DFT results

Calculations on ScInN2 [R3m] (+2.25% uniaxial strain along [11-20]) with DFT (PBEsol) yield an atomic volume of 15 Å3/atom.
With DFT (PBEsol), we obtain for GaAlN2 [P3m1] (+2% biaxial strain in the (0001) plane) a frequency of the lowest Γ-point optical mode (negative values denote imaginary frequencies) of 186.6 cm-1, a lattice thermal conductivity (κ_xx + κ_yy + κ_zz)/3 at room temperature of 138.0 W/m-K, a κ_ph(300 K) perpendicular to the c axis of 155.2 W/m-K, a κ_ph ∥ c at room temperature of 103.5 W/m-K and a directionally averaged lattice thermal conductivity at room temperature without isotope scattering of 145.3 W/m-K.
Calculations on GeSi₃ [P4̄m2, #115] with DFT (r2SCAN) yield an atomic volume of 21 Å3/atom.
With DFT (PBEsol), we obtain for AlBP₂ [P3m1, #156] a single-crystal elastic constant C33 of 303.5 GPa, a single-crystal elastic constant C44 of 54.05 GPa, a VRH Poisson's ratio of 0.230, a hardness (Vickers, empirical estimate) of 10.78 GPa, a speed of sound (longitudinal, polycrystalline) of 8.807 km/s and a v_t (polycrystal) of 5.217 km/s.
With PET-OMat-S (machine-learned potential), we obtain for intermetallic NiIr₃ [P4/mmm, #123] a frequency of the lowest Γ-point optical mode (negative values denote imaginary frequencies) of 99.59 cm-1.
Calculations on RbO3Cl [R3m] with DFT (PBEsol) yield a Hill-averaged shear modulus G_H of 9.87 GPa, a modulus of elasticity (Hill average) of 24.73 GPa, a single-crystal elastic constant C11 of 39.39 GPa, a single-crystal elastic constant C12 of 12.98 GPa and a single-crystal elastic constant C13 of 12.20 GPa.
Calculations on L12 Al₃Sc [Pm3̄m, #221] ((110) biaxial strain, ε = -1.5%) with PET-OMAD-S (machine-learned potential) yield an atomic volume of 16 Å3/atom.
Calculations on Al₂AsP [P3m1, #156] ((112̄0) biaxial strain, ε = +1.2%) with GFN1-xTB (tight binding) yield a strain-induced change in total energy of 2.512 meV atom⁻¹ and a mean in-plane stress σ_∥ (positive = tensile) of 1.553 GPa.
With DFT-LDA, we obtain for hcp Ag (at a pressure of 4.5 GPa) a frequency of the lowest Γ-point optical mode (negative values denote imaginary frequencies) of 69.49 cm-1.
With rSCAN, we obtain for ZnO (zinc oxide) an atomic volume of 12 Å3/atom. Experimentally, ZnO (P63mc) has a volume of 11.90 Å³/atom (293 K, diffraction).
With PBE0, we obtain for BGaP₂ [P3m1, #156] a calculated band gap E_g of 1.7 eV.
With DFT (PBEsol), we obtain for BLiO₂ [I4̄2d, #122] ((001) biaxial strain, ε = +0.75%) a v_t (polycrystal) of 6.283 km/s and a Debye temperature from elastic constants of 1070 K.
Calculations on InAlSb₂ (indium aluminum antimonide) [P4̄m2, #115] ((001) biaxial strain, ε = -0.75%) with DFT-LDA yield a strain-induced change in total energy of 0.813 meV atom⁻¹ and a mean in-plane stress σ_∥ (positive = tensile) of -0.567 GPa.
With DFT (PBEsol), we obtain for white tin (Sn) ((001) biaxial strain, ε = +0.8%) an a of 5.864 Å, a lattice parameter c of 3.148 Å, a volumetric mass density of 7.283 g/cm³, a mean NN distance of 3.036 Å, a minimum first-shell coordination distance d_min of Sn of 3.036 Å and a distance from Sn to its farthest first-shell neighbor of 3.148 Å. Experimentally, unstrained Sn (white tin, I41/amd) has a = 5.82, c = 3.17 Å (298 K) and a density of 7.3 g/cm³ (293 K).
With DFT (PBEsol), we obtain for intermetallic Zr₂Ag [I4/mmm, #139] ((001) biaxial strain, ε = +0.75%) an atomic volume of 21 Å3/atom. Measurements on unstrained Zr2Ag (I4/mmm) find a volume of 21.08 Å³/atom (diffraction).
Calculations on MgO (magnesium oxide) ((111) biaxial strain, ε = -2.4%) with WC yield a calculated band gap E_g of 4.9 eV. Experiment gives unstrained MgO (Fm-3m) a band gap of 7.7 eV (direct, optical).
With DFT (PBEsol), we obtain for delafossite AgInO2 [R-3m] (+3.6% biaxial strain in the (0001) plane) (remark: doubtful: the gap is so narrow that the bands may be inverted) a directionally averaged hole effective mass (harmonic mean) of 1.808 m₀.
With DFT (r2SCAN), we obtain for CsNbF₆ (cesium niobium fluoride) [R3̄, #148] a calculated smallest direct gap of 6.240 eV.
Calculations on bcc Ta (at a pressure of 4.5 GPa) with DFT (PBEsol) yield an electron-phonon coupling parameter of 0.912 and an electron mean free path λ (300 K) of 3.926 nm. Measurements on Ta (Im-3m) at ambient pressure find an electron–phonon coupling constant of 0.69 (tunnelling).
With DFT (PBE), we obtain for MgZnO₂ (magnesium zinc oxide) [P4/mmm, #123] (+4.5% [001]/[100] shear strain) an effective mass of electrons of 0.24 m₀.
Calculations on BeTe [F-43m] with HSEsol yield a calculated band gap E_g of 2.5 eV. In the lab, it shows a band gap of 2.8 eV.
With DFT (r2SCAN), we obtain for niccolite (AsNi) (at a pressure of 2 GPa) an atomic volume of 14 Å3/atom. In experiments on AsNi (P63/mmc) at ambient pressure, the volume is 14.07 Å³/atom (diffraction).
With DFT (r2SCAN), we obtain for hcp Mg [P6₃/mmc, #194] a phonon contribution to the basal-plane electrical resistivity at room temperature of 4.330 μΩ·cm, a phonon-limited resistivity along the c axis at room temperature of 3.863 μΩ·cm, an electron-phonon coupling parameter of 0.229 and an electron mean free path λ (300 K) of 26.89 nm. Experimentally, Mg (P63/mmc) has a resistivity of 4.5 μΩ cm (hcp, in the basal plane, 293 K), a resistivity of 3.77 μΩ cm (single crystal, along c, 291 K) and an electron–phonon coupling constant of 0.35.
Calculations on NaBiSe2 [R-3m] (on the lattice of NaInSe2) with PW91 yield a directionally averaged hole effective mass (harmonic mean) of 0.922 m₀.
Calculations on Hg2STe [R3m] with PET-OMAD-S (machine-learned potential) yield an atomic volume of 30 Å3/atom.
Calculations on WHfN₂ (tungsten hafnium nitride) [P6̄m2, #187] with DFT (r2SCAN) yield a bulk modulus K of 314 GPa.
Calculations on rock-salt CTi [Fm3̄m, #225] with DFT-LDA yield a near-Fermi-level density of states (DOS, window half-width ≈ 0.2 eV) of 0.146 states/eV per atom.
Calculations on YInN₂ (yttrium indium nitride) [P3m1, #156] with MACE-MPA-0 (machine-learned potential) yield a frequency of the lowest Γ-point optical mode (negative values denote imaginary frequencies) of 108.7 cm-1.
Calculations on alpha-GeTe with DFT (PBEsol) yield an a of 4.163 Å, a lattice parameter c of 10.45 Å, a volumetric mass density of 6.362 g/cm³ and a mean NN distance of 2.836 Å. When it is measured, a = 4.165, c = 10.67 Å (rhombohedral distorted rocksalt, 309 K, hexagonal setting, neutron powder diffraction) and the density is 6.2 g/cm³.
Calculations on ZnGa₂O₄ (zinc gallium oxide) [Fd3̄m, #227] (at the lattice parameters of ZnAl₂O₄) with HSE06@PBE yield a calculated smallest direct gap of 5.279 eV.
Calculations on Y2ScAlN4 [R-3m] with DFT (PBEsol) yield a Hill-averaged shear modulus G_H of 115.5 GPa, a modulus of elasticity (Hill average) of 288.6 GPa, a single-crystal elastic constant C11 of 347.4 GPa, a single-crystal elastic constant C12 of 127.0 GPa and a single-crystal elastic constant C13 of 96.34 GPa.
With DFT (PBEsol), we obtain for K2PdC2 [P-3m1] (remark: without LO-TO splitting) a maximum zone-center phonon frequency (no LO-TO splitting) of 1828 cm-1. In experiments on K2PdC2 (P-3m1), the highest zone-centre phonon is 1850 cm⁻¹ (powder, Raman).